Calculated properties

GGA-PBEsol run on trigonal Te (P3₁21), -2% biaxial strain in the (0001) plane finished: volume per atom = 31 Å³/atom; vs experiment: unstrained Te (P3221): volume = 33.77 Å³/atom (diffraction)
HSE06@PBE run on Ga6NP5 (C222), +2.4% biaxial strain in the (001) plane finished: calculated E_gap = 1.3 eV
r²SCAN run on Sc2GaN3 (Immm) finished: calculated E_gap = 1.3 eV
PET-OMat-S (machine-learned potential) run on NiPtCoCu (Pmmm), -0.75% biaxial strain in the (100) plane finished: energy relative to the unstrained structure = 0.924 meV atom⁻¹, ⟨σ∥⟩ (tension positive) = -1.606 GPa
r²SCAN run on fluorite-type CoSi₂ (Fm3̄m), at 10 GPa finished: lowest optical phonon frequency at Γ (imaginary shown as negative) = 372.0 cm⁻¹
AM05 run on LiTaO3 (R-3c) finished: calculated E_gap = 3.2 eV; vs experiment: LiTaO3 (R3c): band gap = 4.7 eV
SevenNet-l3i5 (machine-learned potential) run on DyBi2O4F (P4/mmm) (remark: without LO-TO splitting) finished: highest-frequency Γ mode without LO–TO splitting = 536 cm⁻¹
GGA-PBEsol run on ZnGaInO₄ (R3m), -1% biaxial strain in the (0001) plane finished: strain along the (0001) plane normal = 0.966 %
GGA-PBEsol run on PbCaSb4O12 (P-31m), +2% uniaxial strain along [1-100], other dimensions held finished: axial stress under uniaxial loading (tensile positive) = 4.565 GPa
r²SCAN run on Mo₅S₄Se₆ (P3̄m1), on the lattice of Sn5S4Se6 finished: density of states within about 0.4 eV of the Fermi energy = 0.624 states/eV per atom, spin polarization near the Fermi level = 95.24 %, maximum local spin moment = 2.063 μB
r²SCAN run on Sn₂Sc (Fd3̄m) finished: volume per atom = 26 Å³/atom
GGA-PBEsol run on Nb₄Hf₃C₃N₄ (Cm), +1% uniaxial strain along [010] finished: density of states within about 0.4 eV of the Fermi energy = 0.334 states/eV per atom, energy relative to the unstrained structure = 1.406 meV atom⁻¹, axial stress under uniaxial loading (tensile positive) = 4.250 GPa
HSE06@PBE run on cubic perovskite MgRbF₃ finished: calculated E_gap = 9.6 eV
PBE+D3(BJ) run on SbVSe₄ (P6̄m2), +1% uniaxial strain along [11-20], other dimensions held finished: average nearest-neighbor distance ⟨dNN⟩ = 2.655 Å, d_min(Sb–first shell) = 2.777 Å, distance from Sb to its farthest first-shell neighbor = 2.781 Å
LDA run on TlCu₂Se₂O₁₀ (C2/m) finished: maximum local spin moment = 0.000 μB
GGA-PBEsol run on Fe2AlB2 (Cmmm) finished: crystal density = 5.996 g/cc, average nearest-neighbor distance ⟨dNN⟩ = 1.995 Å, lattice parameter along the a axis = 2.892 Å, cell parameter along the b axis = 10.99 Å, cell length c = 2.793 Å, average nearest-neighbor distance at the 6-coordinate Fe site = 2.123 Å; vs experiment: a = 2.917, b = 11.033, c = 2.866 Å (single crystal, 293 K, single-crystal X-ray diffraction, on the paper's own axes)